Simulation summary

When monoclinic ZnGa$_2$S$_2$Te$_2$ (C2, monoclinic) is calculated with HSE06, the θ$_D$^el is 251.4 K.
When tetragonal VMo$_3$Cu$_4$Al$_4$ (I4mm, tetragonal) (at a pressure of 8 GPa) is calculated with PBEsol, the min. optical phonon freq. at Γ (imag. as negative) is 13.71 1/cm.
When triclinic Ag$_2$Al$_2$S$_2$TeSe (P1, triclinic) is calculated with r2SCAN, the average volume per atom is 24 Å3/atom.
We ran TPSS on hexagonal Ti$_4$N$_2$PSe (P-6m2, hexagonal) and found that its density of states within about 0.2 eV of the Fermi energy is 0.386 states/eV per atom.
When Cd2Sn2S3Se (Cm) (on the lattice of Pb2Sn2S3Se) is calculated with PBEsol, the min. optical phonon freq. at Γ (imag. as negative) is 18.96 1/cm.
When rhombohedral Pb$_4$STe$_3$ (R-3m, rhombohedral) is calculated with r2SCAN, the average volume per atom is 33 Å3/atom.
When ScRhCuSi2 (F222) is calculated with PBEsol+DMFT, the maximum dynamically screened moment of a d shell in the paramagnetic state is 0.071 Bohr magnetons, the largest instantaneous d-shell magnetic moment is 1.124 Bohr magnetons and the quasiparticle mass renormalization is 1.034.
When orthorhombic TaRh$_2$ (Cmcm, orthorhombic) (biaxial ε$_∥$ = -3.6%, (010) plane) is calculated with AM05, the calculated bandgap is 0.0 eV.
We ran PBEsol on tetragonal YLuV$_2$O$_8$ (I-4m2, tetragonal) and found that its elastic tensor component C$_{33}$ is 317.6 GPa, its elastic tensor component C$_{44}$ is 46.45 GPa, its ν$_{VRH}$ is 0.334, its speed of sound (longitudinal, polycrystalline) is 6.337 km/s, its transverse acoustic velocity v$_T$ in polycrystalline form is 3.161 km/s and its θ$_D$^el is 450.4 K.
We ran r²SCAN+D3(BJ)+SOC on tetragonal CuAlCl$_4$ (I-4, tetragonal) and found that its average volume per atom is 24 Å3/atom. Experiment gives CuAlCl4 (Pna21) a volume of 25.06 Å³/atom (293 K, diffraction).
We ran PET-OMat-S (machine-learned potential) on tetragonal HfRhPtMg (I-4m2, tetragonal) (remark: without LO-TO splitting) and found that its maximum zone-center phonon frequency (no LO-TO splitting) is 297 1/cm.
When scheelite YNbO$_4$ (ε_[001] = +0.75%, uniaxial) is calculated with PBEsol, the low-frequency dielectric constant is 21.